Simulation summary

Experimentally, MgTiO3 (R-3) has a volume of 10.25 Å³/atom (diffraction). With PBEsol, we obtain for MgTiO3 in Cmcm a volume of 9.6 Å³ per atom. With LDA, we obtain for BaBiN3 in Pm-3m a calculated band gap of 0.00 eV. With PBEsol, we obtain for RuRhCo in Pmm2 a formation energy of 0.10 eV per atom. Calculations on CsBaSb in P4/nmm with r2SCAN (remark: doubtful) yield a hole mass (harmonic mean over directions) of 1.000 m_e. Calculations on TiCoPtAl in Pmma with r2SCAN (remark: doubtful: the average over energy may be far from the value at the Fermi level itself, and can even change the other way) yield a density of states within about 0.4 eV of the Fermi level of 0.697 states/eV per atom. With r2SCAN, we obtain for D022 TiAl3 in I4/mmm a density of states within about 0.4 eV of the Fermi level of 0.426 states/eV per atom. With r2SCAN+D4, we obtain for a sheet of Sb2SSe2 an electron affinity of 4.78 eV. As measured, AlN (P63mc) has a bulk modulus of 207.9 GPa (hexagonal). With vdW-DF-cx, we obtain for 2H-AlN a bulk modulus of 198 GPa. Calculations on Mg4Ru2CuAg in P4/mmm (1 + 1 superlattice) with HSE06 yield a density of states within about 0.4 eV of the Fermi level of 0.325 states/eV per atom, a shear modulus (Hill average) of 58.55 GPa, a Young's modulus (Hill average) of 147.4 GPa, an elastic constant C11 of 172.4 GPa, an elastic constant C12 of 60.53 GPa and an elastic constant C13 of 73.93 GPa. With r2SCAN, we obtain for RhAuCd2In2 in P4/mmm (4/4 superlattice) a volume of 22.2 Å³ per atom. Calculations on SnGeSe4 in I-4 (3 + 3 superlattice) with HSE06 yield a median energy of the optical transitions of 5.566 eV. Calculations on Re2AlGaSi2 in P2_1/m (2/2 superlattice) with r2SCAN yield a density of 10.73 g/cm³, a mean distance to the nearest neighbour of 2.565 Å, a lattice constant a of 6.364 Å, a lattice constant b of 3.182 Å, a lattice constant c of 8.030 Å and a β of the conventional cell of 90.10 °. Measurements on SnO2 (P42/mnm) find a volume of 11.92 Å³/atom (diffraction). Calculations on SnO2 in P42/nmc with HSE06 yield a volume of 11.4 Å³ per atom. Calculations on La2CoPdGe4Si2 in P4mm (2 + 2 superlattice) with MS-PBEl yield a density of states within about 0.4 eV of the Fermi level of 0.334 states/eV per atom. Calculations on Fe2Pt3Ni in P4/mmm with PET-OMat-S (machine-learned potential) yield a bulk modulus of 172 GPa. Calculations on InGaAl2Sb2As2 in P222 (2/2 superlattice) with PET-OMAD-S (machine-learned potential) yield a volume of 21.6 Å³ per atom. With r2SCAN, we obtain for YCoFeSi2 in I-4m2 a calculated band gap of 0.00 eV. Experimentally, SiO2 (P3121) has a volume of 12.58 Å³/atom (diffraction). Calculations on β-cristobalite SiO2 in I-42d with PBEsol yield a volume of 15.3 Å³ per atom. Calculations on Ti6AlSn in P-3m1 (2/2 superlattice) with SevenNet-0 (machine-learned potential) yield a formation energy of -0.34 eV per atom. Calculations on Mo2CoPt in I4/mmm with EAM (force field) yield a bulk modulus of 167 GPa. Calculations on BaAu3Ga in I4mm with vdW-DF-cx yield a density of states within about 0.4 eV of the Fermi level of 0.430 states/eV per atom. As measured, HfN (Fm-3m) has a formation enthalpy of -88.2 kcal/mol (B1, 298 K). With PBEsol, we obtain for rock-salt HfN in Fm-3m a formation energy of -1.88 eV per atom. With HSE06, we obtain for PtAg3 in Pm-3m a formation energy of -0.02 eV per atom. Measurements on ZnSe0.5Te0.5 (alloy, F-43m) find a band gap of 2.3 eV. With evGW@r2SCAN, we obtain for Zn2TeSe in I-42d a calculated band gap of 2.69 eV. Calculations on CuAgC4N6 in Amm2 (2/2 superlattice) with HSE06+D3 (remark: doubtful: two programs disagree under rev-vdW-DF2) yield a volume of 15.0 Å³ per atom. Calculations on Mn4FeCoNi2 in Pmmm (1 + 1 superlattice) with rev-vdW-DF2 (remark: doubtful) yield a density of states within about 0.4 eV of the Fermi level of 1.426 states/eV per atom, a spin polarisation near the Fermi level of 22.88 % and a largest spin moment on one atom of 1.081 μB. Calculations on Sc2AlGaN4 in Pm (1 + 1 superlattice) with HSE06 (remark: doubtful: it includes the strain energy of another functional's geometry) yield a formation energy of -1.40 eV per atom. With HSE06, we obtain for Cs2AgCuTe2 in P-6m2 a volume of 36.2 Å³ per atom. With r2SCAN, we obtain for Ta5Nb5Mn2 in Pmma (2/2 superlattice) a calculated band gap of 0.00 eV. Calculations on Ni2Pd3Au in Cmmm with PBEsol yield a magnetic moment of 0.36 μB per atom. Calculations on Mg4NiPdAl2 in P-6m2 (3/3 superlattice) with r2SCAN-L (remark: doubtful: the k-mesh, or the interpolation on it, may be too coarse) yield a density of states within about 0.4 eV of the Fermi level of 0.337 states/eV per atom. With AM05, we obtain for Ti2Mn in I4/mmm a density of states within about 0.4 eV of the Fermi level of 1.387 states/eV per atom.